Calculated properties

At the DFT (PBEsol) level, a neutral I vacancy in KICl2 (C2/c) (32-atom cell) (remark: doubtful: the moment doesn't fit the electron count, so bands are partly filled on this k-mesh) shows a cell spin magnetic moment of 0.539 Bohr magnetons and a largest atomic spin magnetic moment of 0.120 Bohr magnetons.
At the HSE06+D3(BJ) level, substitutional I on the Se site (site 2 of 4) in InGa₃Se₄ (Pmm2, No. 25) (1 in every 16 substituted) (remark: doubtful: it includes the strain energy of another functional's geometry) shows an energy of substitution of 1.5 eV.
According to r²SCAN+rVV10, NbCo (P2₁/m, No. 11) has a N(E) within ~0.4 eV of EF of 0.703 states/eV per atom.
According to DFT (r2SCAN), the (001) surface of Pb2RuBiO6 (P21/c) (12.5 Å film) (remark: not the ground state) has an ionisation energy of 4.6 eV.
According to DFT (LDA), Sc₆FeCoAg₄ (Amm2, No. 38) (remark: doubtful: it includes the strain energy of another functional's geometry) has an enthalpy of mixing ΔH_mix from the Cmmm end members Sc₃CoAg₂ and Sc₃FeAg₂ of -0.122 meV per atom.
At the DFT (PBEsol) level, the (10-10) facet of Ba₂Pt₂Al (R-3m, No. 166) (film 7.5 angstroms in thickness) shows a mean nearest-neighbor separation of 2.704 angstrom, a height difference between the highest and lowest nuclei in the film of 8.573 angstrom and a smallest interatomic separation of 2.437 angstrom.
According to DFT (r2SCAN), CaPtAs (Pmc2₁, No. 26) has an a-axis length of 4.394 angstrom, a lattice parameter b of 8.671 angstrom, a cell length c of 6.709 angstrom, a ρ_calc of 8.056 g/cm3, a mean nearest-neighbor separation of 2.626 angstrom and a smallest interatomic separation of 2.390 angstrom.
According to DFT (r2SCAN), Re substituting for Mn in MnGaGe (P4/nmm) (1 in 8) has a N(E) within ~0.4 eV of EF of 0.393 states/eV per atom, a spin polarization ratio near the Fermi energy of 12.76 %, a cell spin magnetic moment of 19.09 Bohr magnetons and a largest atomic spin magnetic moment of 3.148 Bohr magnetons.
At the DFT (r2SCAN) level, Cd substituting for Al in Ba3AlO5 (I4/mcm) (1 in 8) shows an energy of substitution of 8.1 eV.
According to DFT (PBEsol), the (11-20) facet of KCdSbCl₆ (P312, No. 149) (film 10.3 angstroms in thickness) has an electron affinity of 3.7 eV.
At the DFT (LDA) level, a 2D sheet of PbBi₂Po₄ (R-3m, No. 166) (layer number N = 1) shows a CBM effective mass of 0.05 m0.
According to r²SCAN+rVV10, neutral antisite Si on the C sublattice in RbLaSiC₄N₈ (I-4, No. 82) (30 atoms/cell) has a calculated largest energy gap near the Fermi level of 3.486 eV and a calculated HOMO-LUMO energy gap ΔEHL of 3.486 eV.
According to hybrid DFT (HSE06), the (0 0 1) facet of CuZrF₆ (C2/m, No. 12) (film 12.4 angstroms in thickness) (remark: doubtful) has a specific surface energy of 0.2 J/m^2.
According to SevenNet-0 (machine-learned potential), Ca₄Co₄BC₃ (I4mm, No. 107) has a cell volume per atom of 17 Å^3/atom.
At the hybrid DFT (HSE06) level, a neutral missing Y atom (next to 3 P and 2 Se) in Y₈P₄Se₃ (C2/m, No. 12) (30 atoms/cell) shows a N(E) within ~0.4 eV of EF of 0.276 states/eV per atom.
At the DFT (PBEsol) level, UPO₄Cl (Cmcm, No. 63) shows an a-axis length of 5.212 angstrom, a lattice parameter b of 11.70 angstrom, a cell length c of 6.970 angstrom, a ρ_calc of 5.760 g/cm3, a mean nearest-neighbor separation of 1.813 angstrom and a smallest interatomic separation of 1.521 angstrom. Experiment gives UPO4Cl (Cmcm) a = 5.229, b = 11.709, c = 6.999 Å (single crystal, crystal structure determination, on the paper's own axes).
At the r²SCAN+rVV10 level, the (1 0 0) facet of K₅H₄F (Immm, No. 71) (film 5.9 angstroms in thickness) shows an electron affinity of 0.5 eV.
According to DFT (PBEsol), substitutional Se on the S site (site 2 of 2) in MgZnS₂ (Pna2₁, No. 33) (1 in every 16 substituted) has an energy of substitution of 0.4 eV.
At the DFT (r2SCAN) level, substitutional Sb on the Sn site (site 4 of 5) in Sn₅Ge₃Si₄ (P3m1, No. 156) (doped with 20% antimony) shows an a-axis length of 4.169 angstrom, a cell length c of 21.47 angstrom, an average of the 4 shortest interatomic distances from the doping site of 2.751 angstrom and a ΔV_atom/V_atom of 1.535 %.
At the DFT (r2SCAN) level, Sc substituting for Mg (4-fold site) in Mg2SiO4 (Cmc21) (1 in 12) shows a cell spin magnetic moment of 0.958 Bohr magnetons and a largest atomic spin magnetic moment of 0.580 Bohr magnetons.
At the HISS level, the (110) surface of Au8Ga2Sb (C2/m) (11.2 Å film) (remark: doubtful: the cells may differ in a second way, such as a distortion that only some of them made, so their differences needn't come from the stated change) shows a WF of 4.9 eV.
At the TM level, the (001) surface of YbPtGe (Pnma) (14.9 Å film) (remark: doubtful: it includes the strain energy of another functional's geometry) shows a specific surface energy of 1.6 J/m^2.
According to DFT (r2SCAN), CoTeO₃ (Pnma, No. 62) (remark: not the ground state) has a largest atomic spin magnetic moment of 2.634 Bohr magnetons.
At the BLYP level, Rh₅Cu₂ (Immm, No. 71) (remark: doubtful: it includes the strain energy of another functional's geometry) shows an E_form of 0.1 eV per atom.
At the DFT (PBEsol) level, substitutional P on the S site (site 2 of 2) in KHS (Pmc2₁, No. 26) (1 in every 8 substituted) (remark: doubtful: differences from other cells or methods may come from unequal k-meshes, smearings or other settings) shows a largest atomic spin magnetic moment of 0.296 Bohr magnetons.
At the MS-PBEl level, LaHfP₂ (R-3m, No. 166) shows a N(E) within ~0.4 eV of EF of 0.345 states/eV per atom.
At the hybrid DFT (HSE06) level, the (11-20) surface of Sc2Te3 (R-3) (14.1 Å film) shows a mean nearest-neighbor separation of 2.846 angstrom, a height difference between the highest and lowest nuclei in the film of 13.79 angstrom and a smallest interatomic separation of 2.736 angstrom.
At the DFT (r2SCAN) level, Zr₂Se (P6₃/mmc, No. 194) shows a cell volume per atom of 22 Å^3/atom. In the lab, Zr2Se (Pnnm) shows a volume of 19.98 Å³/atom (diffraction).
According to DFT (PBEsol), a neutral Zn-on-Al antisite in LaPd4ZnAl2 (R-3m) (32-atom cell, from the pure elements) has a formation energy of 0.8 eV.
At the HISS level, a (110)-oriented slab of HfZr₂Ag (approx. thickness 9 Å, Ti instead of the outermost Zr) shows a N(E) within ~0.2 eV of EF of 0.502 states/eV per atom, a spin polarization ratio near the Fermi energy of 26.71 % and a largest atomic spin magnetic moment of 1.617 Bohr magnetons.
At the MVS level, Hf₂Zr₂C₃ (P-1, No. 2) shows a N(E) within ~0.4 eV of EF of 0.307 states/eV per atom.
According to hybrid DFT (HSE06), a (100)-oriented slab of Fe₁₀Si (~10 Å thick) has a calculated Eg of 0.0 eV.